First-principles data

1. rhombohedral NbTaLi₂O₆ [R3, no. 146]: DFT (PBEsol) heat of formation -2.7 eV atom⁻¹
2. tetragonal Bi₄MnTiCa₂ [P4̄m2, no. 115]: DFT (PBEsol) (remark: doubtful) average volume per atom 26 Å3/atom
3. LaYAl2O6 [P4/mmm]: r2SCAN meta-GGA heat of formation -3.6 eV atom⁻¹
4. hexagonal Ru₆ZrSrSi₄ [P6/mmm, no. 191], at a pressure of 8 GPa: DFT-LDA density of states within about 0.4 eV of the Fermi energy 0.804 states/eV per atom
5. orthorhombic ScGe₂TaO₆ [Pmm2, no. 25]: MACE-MPA-0 (machine-learned potential) heat of formation -2.3 eV atom⁻¹
6. monoclinic Ti₂SrBaO₆ [Cm, no. 8]: SCAN (remark: doubtful: it includes the strain energy of another functional's geometry) energy difference ΔE with respect to the P4/mmm phase -1.43 meV atom⁻¹
7. In2GaPAs2 [Imm2]: SevenNet-0 (machine-learned potential) heat of formation -0.3 eV atom⁻¹
8. rhombohedral MgSiN₂ [R3m, no. 160], same cell size and shape as MgGeN₂: DFT (PBE) calculated minimum direct energy gap 1.081 eV; vs measured: MgSiN2 (Pna21): smallest direct gap = 6.35 eV (film, optical transmittance)
9. monoclinic Ga₃InSc₂N₆ [Pm, no. 6]: DFT (PBEsol) electron effective mass m* 0.22 m_0
10. Re2CoSi [F-43m], on the lattice of Mn2CoSi: DFT (PBE) mean nearest-neighbour (NN) spacing 2.433 angstrom, mean distance d_avg of the 8 nearest atoms from the Re site 2.433 angstrom
11. cubic TiO [Pm3̄m, no. 221]: AM05 density of states within about 0.2 eV of the Fermi energy 0.832 states/eV per atom, Hill-averaged shear modulus G_H 58.16 GPa, aggregate Young's modulus Y (VRH) 160.6 GPa, c11 321.8 GPa, c12 175.3 GPa, c44 49.83 GPa
12. trigonal Y₂SbTe₂S [P3̄m1, no. 164]: r2SCAN meta-GGA density of states within about 0.2 eV of the Fermi energy 0.524 states/eV per atom
13. hexagonal AlAuSe₂ [P6₃/mmc, no. 194]: PBEsol+D3 electron effective mass m* 0.15 m_0
14. tetragonal NbMoN₂ [P4/mmm, no. 123]: r2SCAN meta-GGA (remark: doubtful: it includes the strain energy of another functional's geometry) energy difference ΔE with respect to the P6̄m2 phase 120.3 meV atom⁻¹
15. trigonal Sc₂Te₂ClI [P3m1, no. 156]: PBE+D3(BJ) calculated minimum direct energy gap 1.350 eV
16. PdGeAs [F-43m], on the lattice of NiGeAs: DFT (PBE) (remark: without LO-TO splitting) highest phonon wavenumber at q = 0 (without LO–TO splitting) 217 cm-1
17. cubic In₂PAs [F4̄3m, no. 216]: MACE-MPA-0 (machine-learned potential) isotropic aggregate V_P 4.320 km s⁻¹, polycrystalline transverse sound velocity 2.205 km s⁻¹, Θ_D (elastic) 242.0 K
18. Pd5NiGe3 [Amm2]: r2SCAN meta-GGA calculated VBM–CBM gap 0.0 eV
19. trigonal Zn₂CdS₂Se [P3m1, no. 156], -2.4% equibiaxial strain in (0001): HSE06@PBE calculated minimum direct energy gap 1.500 eV
20. rutile MgF₂, relaxed from the Pnnm structure: GW (G0W0 from LDA) calculated minimum direct energy gap 12.14 eV; vs measured: band gap = 12.0 eV
21. hexagonal Ni₁₂Gd₂As₄P₃ [P6̄, no. 174]: PBE+U heat of formation -0.6 eV atom⁻¹
22. trigonal AlGaAs₂ [P3m1, no. 156], (0001) plane strained biaxially by -2.4%, remaining dimensions unchanged: DFT (PBEsol) strain energy E_s 15.72 meV atom⁻¹, avg. in-plane stress (+ = tension) -4.771 GPa
23. trigonal Re₂SSeTe₂ [P3m1, no. 156]: rev-vdW-DF2 average volume per atom 22 Å3/atom
24. orthorhombic TiZrO₄ [Pmma, no. 51], -3% equibiaxial strain in (001): PET-MAD-S 1.6 (machine-learned potential) strain energy E_s 18.90 meV atom⁻¹, avg. in-plane stress (+ = tension) -7.878 GPa
25. monoclinic Ti₃TaSi₄ [Pm, no. 6]: PET-MAD-S 1.6 (machine-learned potential) (remark: without LO-TO splitting) highest phonon wavenumber at q = 0 (without LO–TO splitting) 460 cm-1
26. trigonal NbSbBr [P3m1, no. 156], +0.5% equibiaxial strain in (0001): WC density of states within about 0.2 eV of the Fermi energy 0.710 states/eV per atom, Fermi velocity averaged over the Fermi surface 3.457 10⁵ m/s
27. trigonal MoTaSSe₃ [P3m1, no. 156], -1% equibiaxial strain in (0001): PBE+D3(BJ) lattice strain perpendicular to the (0001) planes 0.258 %
28. monoclinic Sn₂CuAu [C2/m, no. 12]: DFT (PBE) calculated VBM–CBM gap 0.0 eV
29. hexagonal AgYGe [P6̄2m, no. 189], uniaxial strain ∥ [112̄0]: -3%: r2SCAN meta-GGA average volume per atom 20 Å3/atom
30. monoclinic Sn₂Ag₃Ni₃ [Pm, no. 6], +2% equibiaxial strain in (001): DFT (PBEsol) maximum first-shell bond length around silver 3.290 angstrom, lattice strain perpendicular to the (001) planes -1.821 %
31. rock-salt MgS: DFT (PBE) ε(0) 16; vs measured: static permittivity = 11 (rock salt)
32. 21R-SiC [R3m, no. 160], uniaxial strain ∥ [11̄00]: +1.5%: DFT (PBE) electron effective mass m* 0.44 m_0; vs measured: unstrained SiC (α, wurtzite, P63mc): electron mass = 0.6 m_e